First-principles data

chalcopyrite CdGeAs2 (I-42d), on the r2SCAN+rVV10 structure / QSGW with the vertex / computed Eg (direct) 0.58 eV [lab value: band gap 0.57 eV]
shcherbinaite (V2O5) / r2SCAN0 / computed Eg (direct) 5.00 eV [lab value: smallest direct gap 2.3 eV (powder, diffuse reflectance)]
defect chalcopyrite ZnGa2Se4 (I-4), on the r2SCAN structure / an optimally tuned hybrid with spin-orbit coupling / computed Eg (direct) 2.80 eV [lab value: band gap 2.47 eV (powder, 295 K, diffuse reflectance)]
rutile SnO2 (P42/mnm) / DFT-r2SCAN / computed Eg (direct) 1.73 eV [lab value: band gap 3.5 eV (approximate)]
rhombohedral In(OH)3 (R-3), r2SCAN-optimized structure / G₀W₀@r2SCAN, plus r2SCAN's shift by spin-orbit coupling / computed Eg (direct) 5.78 eV [lab value: In(OH)3 (cubic, Im-3): band gap 4.99 eV (powder, UV-vis diffuse reflectance)]
Cs2AgSbCl6 double perovskite / PBE0 / computed Eg (direct) 3.97 eV
defect chalcopyrite ZnIn2Te4, after r2SCAN+rVV10 structural relaxation / r2SCANh / computed Eg (direct) 1.87 eV [lab value: smallest direct gap 1.87 eV (reflectivity)]
orthorhombic strontium bismuth oxide (Sr2Bi2O5) (Pnma) / HSE06+D3 / computed Eg (direct) 3.28 eV
monoclinic B4C (Cm) / vdW-DF-cx / computed Eg (direct) 3.10 eV [lab value: B4C (R-3m): band gap 2.09 eV (optical measurements)]
rhombohedral CsYTe3O8 (R-3) / DFT-HSE06 / computed Eg (direct) 4.77 eV
orthorhombic barium mercury selenide (BaHgSe2) (Pmc21) / r2SCAN0 / computed Eg (direct) 2.48 eV [lab value: band gap 1.56 eV (optical diffuse reflectance spectroscopy)]
trigonal RbAg2SbS4 (P3221), after r2SCAN+rVV10 structural relaxation / TASK / computed Eg (direct) 1.70 eV
tetragonal mercury fluoride (HgF) (I4/mmm) / MS2 / computed Eg (direct) 2.75 eV
monoclinic NaAsS2 (P21/c) / r2SCANh / computed Eg (direct) 2.06 eV [lab value: band gap 2.23 eV]
Ca2AlTaO6 (P21/c) / DFT-HSE06 / computed Eg (direct) 6.00 eV
PrLuSe3 (Cmcm) / PBE0 (remark: 4f levels left out) / computed Eg (direct) 2.28 eV